Measurements on Ag3PS4 (Pmn21) find an optical gap of 2.43 eV (at room temperature, by diffuse reflectance). evGW@r2SCAN predicts that silver tetrathiophosphate (Ag3PS4) (I-42m) has a calculated smallest direct gap of 2.734 eV. r2SCAN+D3(BJ) predicts that Rb2KCu3P2 (R-3m) has a mean electron effective mass of 0.49 electron masses. DFT (PBEsol) predicts that ZnNi6Mn (P-6m2) (-1.2% uniaxial strain parallel to [1-100]) has a density of states within about 0.2 eV of the Fermi level of 1.060 states/eV per atom, a spin polarisation near the Fermi level of -29.89 %, a largest spin moment on one atom of 3.016 μB and a uniaxial stress, positive in tension of -2.873 GPa. DFT (r2SCAN) gives In2AgLiSe4 (C2) a volume of 27.2 Å³ per atom. PET-OMat-S (machine-learned potential) gives LaCdSrBaTe4 (P2/m) (remark: without LO-TO splitting) a highest zone-center phonon frequency of 131 cm⁻¹. DFT (PBEsol) predicts that Cd2Zn3S3Se2 (R3m) (+1.6% uniaxial strain along [0001]) has an energy relative to the unstrained cell of 1.580 meV/atom and a uniaxial stress, positive in tension of 1.501 GPa. hybrid DFT (HSE06) predicts that CoAgBi6 (R-3) has a calculated band gap of 0.00 eV. DFT (r2SCAN) gives BiLu2O2 (I4/mmm) a volume of 19.1 Å³ per atom. GW (G0W0 from PBEsol) gives Zn4SiGe3O12 (Cm) ((010)-plane biaxial strain: +3%, cell clamped out of plane) a calculated smallest direct gap of 5.383 eV. rev-vdW-DF2 gives Sn4Ag2In (C2/m) a formation energy of 0.09 eV per atom. SevenNet-0 (machine-learned potential) predicts that Al4Ag5 (P-1) (-0.75% uniaxial strain parallel to [001]) has an energy relative to the unstrained cell of 0.166 meV/atom and a uniaxial stress, positive in tension of -0.407 GPa. rev-vdW-DF2 gives SnV2S4Se2 (P3m1) a density of states within about 0.2 eV of the Fermi level of 0.700 states/eV per atom, a spin polarisation near the Fermi level of -27.57 % and a largest spin moment on one atom of 0.685 μB. DFT (PBEsol) gives Ca2Pt2In (Immm) (remark: without LO-TO splitting) a highest zone-center phonon frequency of 212 cm⁻¹. hybrid DFT (HSE06) predicts that Ga4Cu2VZr (P4mm) has a calculated band gap of 0.00 eV. DFT (PBEsol) predicts that ZnW2C (R-3m) has a volume of 12.8 Å³ per atom. PET-OMAD-S (machine-learned potential) gives cubic NbBaO3 (biaxial ε_∥ = +2%, (110) plane) an energy relative to the unstrained cell of 10.26 meV/atom and a mean in-plane stress, positive in tension of 5.879 GPa.